DFT results

We ran r²SCAN on Sc2AuAl3 [R-3m] and found that its bulk resistivity × MFP, c direction is 8.272 10⁻¹⁶ Ω m². We ran PBEsol on ordered Na$_2$AuP$_{0.5}$Sb$_{0.5}$ [#38] and found that its calculated band-gap energy is 0.23 eV. When LaScP$_2$ [#123] is calculated with LDA, the electronic DOS in a window of about ±0.2 eV centered on the Fermi energy is 0.151 states/eV per atom and the average electron speed at the Fermi level is 4.028 10⁵ m/s. When AgHg2AlO4 [I-42m] is calculated with LDA (remark: without LO-TO splitting), the ω$_{max}$(Γ) is 717 cm^-1. We ran r2SCAN+rVV10 on Sn3Ge2Se10 [P-3m1] (remark: doubtful: it relaxed to a cell whose proportions differ from the given one's by over 8%) and found that its ΔH$_f$ is -0.32 eV per atom. When cassiterite (SnO$_2$) (under biaxial strain of +2% in the (100) plane) is calculated with SevenNet-l3i5 (machine-learned potential), the average volume per atom is 12.8 Å3/atom. In the lab, unstrained SnO2 (P42/mnm) shows a volume of 11.97 Å³/atom (diffraction). When Hf$_3$V$_2$In [#65] is calculated with r2SCAN+rVV10, the ΔH$_f$ is -0.10 eV per atom. We ran PBEsol on Rh$_4$TiAl$_5$ [#123] and found that its calculated band-gap energy is 0.00 eV. When Ta$_2$Ti$_4$CN$_2$ [#5] is calculated with BEEF-vdW, the electronic DOS in a window of about ±0.2 eV centered on the Fermi energy is 0.702 states/eV per atom. When LaSc$_2$In$_2$N$_5$ [#44] is calculated with rev-vdW-DF2, the calculated direct gap E$_g$,dir is 0.833 eV. When Mg$_2$HgZn$_3$S$_6$ [#156] is calculated with PBEsol, the wavenumber of the lowest-lying optical phonon at the Brillouin zone centre (negative if imaginary) is 25.54 cm^-1. When MgY3N [Pm-3m] (+3% biaxial strain in the (001) plane, other dimensions held) is calculated with optB86b-vdW, the strain-induced change in total energy is 20.42 meV/atom and the mean in-plane stress (negative in compression) is 4.465 GPa. We ran r²SCAN on MgCdVO4 [Cm] and found that its unit-cell edge length a is 11.61 angstrom, its unit-cell edge length b is 3.168 angstrom, its unit-cell edge length c is 5.068 angstrom, its ρ$_{calc}$ is 4.869 g/cm3, its mean NN distance is 1.931 angstrom and its lattice angle β of the conventional cell is 113.0 °. When Ni$_2$AuSn$_2$ [#156] (P = 9 GPa) is calculated with HSE12, the calculated band-gap energy is 0.00 eV. When MnAg$_2$AuS$_4$ [#121] (+1% biaxial strain in (001), no Poisson relaxation) is calculated with r²SCAN, the calculated band-gap energy is 0.00 eV. When MgPbSe$_2$ [#31] is calculated with LDA, the average volume per atom is 25.2 Å3/atom. We ran HSE06 on CsLiPdO$_2$ [#12] and found that its calculated direct gap E$_g$,dir is 2.431 eV and its m$_h$* (harmonic average over directions) is 2.299 m₀. We ran HSE06 on RhCu [#221] (remark: without LO-TO splitting) and found that its ω$_{max}$(Γ) is 240 cm^-1. We ran r2SCAN+D3(BJ)-ATM on ordered Sr$_{0.5}$Ca$_{0.5}$SnN$_2$ [#99] and found that its ΔH$_f$ is -0.45 eV per atom. When Rb3Cr3Se5S [Cm] is calculated with PBEsol+DMFT, the max. long-lived d moment (PM state) is 3.252 μ_B and the highest instantaneous on-site magnetic moment of the d electrons is 3.444 μ_B. When YScIn$_2$N$_4$ [#99] (under biaxial strain of -2% in the (001) plane) is calculated with SevenNet-l3i5+D3(BJ) (machine-learned potential) (remark: without LO-TO splitting), the ω$_{max}$(Γ) is 566 cm^-1. We ran PBEsol on Ag$_2$CaSnCl$_6$ [#146] and found that its single-crystal elastic constant C33 is 43.60 GPa, its single-crystal elastic constant C44 is 8.03 GPa, its Poisson's ratio (Voigt–Reuss–Hill average) is 0.423, its isotropic aggregate V$_P$ is 3.502 km s⁻¹, its shear sound speed (polycrystalline) is 1.276 km s⁻¹ and its Debye temperature (elastic) is 146.6 K. When 1T-PdSe2 [P-3m1] is calculated with r2SCAN+D3(BJ), the unit-cell edge length a is 3.749 angstrom, the unit-cell edge length c is 4.864 angstrom, the ρ$_{calc}$ is 7.415 g/cm3, the mean NN distance is 2.521 angstrom and the Se–neighbour distance averaged over the 3 closest atoms is 2.521 angstrom. When PdSe2 (distorted pyrite-type orthorhombic, Pbca) is measured, the density is 6.77 g/cm³. We ran r²SCAN on RbAg$_2$H$_3$ [#71] and found that its average volume per atom is 15.2 Å3/atom.